Simulation summary

Task: estimate the r²SCAN result for zinc silicon nitride (R3m).
Answer: atomic volume 10.5 Å³/atom

Q: What does rMS-RPBEl give for ordered Si$_{0.5}$Sn$_{0.5}$ (P$\bar{6}$m2) (at 1 GPa)?
A: The atomic volume is 27.1 Å³/atom.

Task: estimate the rVV10 result for antimony trisulfide (R$\bar{3}$m).
Answer: atomic volume 25.1 Å³/atom
When Sb2S3 (Pnma) is measured, the volume is 24.25 Å³/atom (173 K, diffraction).

Q: What does SevenNet-l3i5 (machine-learned potential) give for YGa (Cmcm)?
A: The atomic volume is 24.2 Å³/atom.
In the lab, it shows a volume of 23.79 Å³/atom (diffraction).

Q: What does GGA-PBEsol give for InFe$_{2}$Nb (Fm$\bar{3}$m)?
A: The atomic volume is 13.9 Å³/atom.

Task: estimate the MACE-MPA-0 (machine-learned potential) result for Rh$_{6}$AlHf$_{2}$Sc$_{3}$ (Immm) (-2.4% biaxial strain in the (010) plane).
Answer: atomic volume 16.2 Å³/atom

Q: What does GFN1-xTB (tight binding) give for Al$_{3}$GaBP$_{5}$ (R3m)?
A: The atomic volume is 19.8 Å³/atom.

Q: What does r²SCAN give for BaSb$_{2}$Bi (C2/m)?
A: The atomic volume is 37.5 Å³/atom.